First-principles data

HISS predicts that Au2CdPbS3Te [Cm] (using the Ag2CdPbS3Te cell parameters) has a calculated VBM–CBM gap of 0.00 eV. PET-OMAD-S (machine-learned potential) predicts that In3Ga2SbAs4 [Cm] has an E_f of -0.19 eV per atom. PBEsol predicts that HfMn3Ga8 [P3m1] (external pressure of 1.5 GPa) has a volume per atom of 15.4 Å³ per atom. r2SCAN predicts that Ga4InAs2Sb3 [Imm2] has an E_f of -0.28 eV per atom. HSE06 gives Mg2PbZnTe4 [Pm] a calculated minimum direct band gap of 2.102 eV and a median energy of optical transitions of 4.705 eV. PET-OMat-S (machine-learned potential) gives Zr6In2N [P4/mmm] (-1% [110] uniaxial strain) an energy relative to the unstrained structure of 0.749 meV/atom and an axial stress under uniaxial loading (tensile positive) of -1.240 GPa. PET-OMat-S (machine-learned potential) gives ZrNb3Os [R3m] a B_0 of 185 GPa. PET-OMAD-S (machine-learned potential) predicts that Ti3TaNb2GeSi2 [Imm2] has a transverse elastic wave velocity in the polycrystal of 3.210 km/s and an elastic Debye temperature θ_D of 425.9 K. rVV10 predicts that AlB2-type chromium diboride (+1% [0001] uniaxial strain) has a volume per atom of 7.8 Å³ per atom. In the lab, unstrained CrB2 (P6/mmm) shows a volume of 7.82 Å³/atom (diffraction). PBEsol gives NbRu2Al3 [P4/mmm] a min. optical phonon freq. at Γ (imag. as negative) of 123.7 1/cm. r2SCAN gives Nb4Ag3Au5 [I4mm] a DOS near E_F (about ±0.4 eV) of 0.452 states/eV per atom. r2SCAN gives Co2Pd3Pt3 [Fmmm] (remark: not the ground state) a volume per atom of 14.3 Å³ per atom. r2SCAN gives Ca2LaAuTe4 [P2/m] a calculated minimum direct band gap of 0.615 eV. optPBE-vdW predicts that MnFe3Co2Ni2 [Amm2] (external pressure of 10 GPa) has a net magnetization of 1.05 μB/atom. GFN1-xTB (tight binding) predicts that carborundum (SiC) [Pnnm] has a B_0 of 201 GPa. Measurements on SiC (zinc-blende (B3, 3C), F-43m) find a bulk modulus of 221 GPa (powder, 300 K, in situ synchrotron XRD). mBEEF predicts that HoY2O4I [P4/mmm] (using the HoBi2O4I cell parameters) has a maximum site-projected spin moment of 3.834 Bohr magnetons.